Simulation summary

Calculations on SrLaAg2Ge2 (P-3m1) with HISS+SOC yield an average DOS within approximately ±0.2 eV of the Fermi level of 0.438 states/eV per atom.
Calculations on intermetallic LiAgCu (P3m1) with AM05 yield an average DOS within approximately ±0.2 eV of the Fermi level of 0.293 states/eV per atom and a mean Fermi velocity ⟨vF⟩ of 10.19 10⁵ m/s.
With HISS, we obtain for yttrium scandium indium nitride (YSc₃In₂N₆) (P3m1) (+1.5% (10-10) biaxial strain) a mean atomic volume of 12.4 Å3/atom.
With DFT-HSE06, we obtain for intermetallic LaScNi₂Sn₂ (P-3m1) (+1.5% shear deformation between [11-20] and [0001]) a theoretical band-gap energy of 0.00 eV.
Calculations on Ca4Pd4ZnAg (C2/m) with DFT-PBEsol yield an average DOS within approximately ±0.4 eV of the Fermi level of 0.380 states/eV per atom, a G_Hill of 28.57 GPa, a Young's modulus (Voigt–Reuss–Hill average) of 75.68 GPa, a max. Γ phonon freq. (computed cell) of 227.3 cm-1, a formation energy referenced to the Immm phases of Ca₂Pd₂Zn and Ca₂Pd₂Ag of -5.401 meV atom⁻¹ and a Poisson's ratio (Voigt–Reuss–Hill average) of 0.325.
With DFT-HSE06, we obtain for lutetium aluminum tantalum oxide (LuAlTa₂O₈) (Cmmm) a theoretical smallest valence-to-conduction band gap at the same k-point of 4.066 eV.
Calculations on tetragonal GeS2 (I-42d) with r2SCAN+D3(BJ) yield a theoretical band-gap energy of 2.85 eV. In experiments on GeS2 (phase not stated), the band gap is 3.4 eV.
Calculations on Al2Se5 (C2/m) (-3% uniaxial strain along [010]) with HSE06+D3(BJ) (remark: without LO-TO splitting) yield a maximum zone-center phonon frequency (no LO-TO splitting) of 476 cm-1.
With r2SCAN+SOC, we obtain for SrYZn4 (Immm) an average DOS within approximately ±0.2 eV of the Fermi level of 0.664 states/eV per atom.
Calculations on SrO4Br2 (Ccce) with rVV10 yield a theoretical smallest valence-to-conduction band gap at the same k-point of 1.463 eV.
With DFT (LDA), we obtain for tantalum niobium carbide (TaNb₅C₆) (P-6) (remark: doubtful: it includes the strain energy of another functional's geometry) a formation energy referenced to the P-62m phases of TaC and NbC of -7.445 meV atom⁻¹.
With DFT-PBEsol, we obtain for lithium barium phosphide (Li₄BaP₂) (R-3m) a static εr of 20.6.
Calculations on AlAsO₄ (aluminum orthoarsenate) (Cmcm) with DFT-PBEsol yield a mean atomic volume of 10.6 Å3/atom. Measurements on AlAsO4 (P3121) find a volume of 13.63 Å³/atom (293 K, diffraction).
With DFT (LDA), we obtain for scandium indium nitride (ScInN₂) (R3m) a theoretical band-gap energy of 0.98 eV.
Calculations on barium ruthenium phosphide (BaRuP) (P4/nmm) with DFT-HSE06 (remark: doubtful: it includes the strain energy of another functional's geometry) yield an enthalpy of formation of -1.02 eV/atom.
With DFT-r2SCAN, we obtain for In₂AlAsSb₂ (P3m1) ((0001)-plane biaxial strain: +2%, cell clamped out of plane) (remark: without LO-TO splitting) a maximum zone-center phonon frequency (no LO-TO splitting) of 337 cm-1.